formula	space group	case	observed	functional	E_form [eV/atom]
L12 NbZn3	-	-	-	GGA-PBE	-0.16
LiInO2 (lithium indium oxide)	I41/amd	-	-	r²SCAN	-1.95
CsCl-type RhGa	-	-	formation enthalpy = -146.4 kJ/mol (powder, high-temperature direct synthesis calorimetry)	r²SCAN	-0.73
PrFe2P2	I4/mmm	no spin	-	r²SCAN	-0.84
NaBa2MoO6	R3m	-	-	r²SCAN+U	-2.44
Li2PtSb	F-43m	-	-	r²SCAN	-0.73
Sr2SnF6	C2/m	-	-	r²SCAN+rVV10	-3.66
BaZrGe3O9	P-6c2	-	-	r²SCAN	-2.48
CsCl-type YTl	Pm-3m	-	-	GGA-PBE	-0.38
LaTi3SnSb3	Fmmm	-	-	r²SCAN	-0.75
PbBiReO7	P-3	-	-	r²SCAN+rVV10	-1.42
KScCu2Sn2	R-3m	-	-	r²SCAN	-0.31
BaMg2F6	C2/m	-	-	r²SCAN	-3.91
Ti3Nb2Sn3	P63/mcm	-	-	r²SCAN	-0.28
RbOH	Pnma	-	RbOH (orthorhombic): formation enthalpy = -413 kJ/mol, or -1.43 eV/atom (298 K)	r²SCAN	-1.41
LiLu2Ru	Fm-3m	-	-	r²SCAN+rVV10	-0.31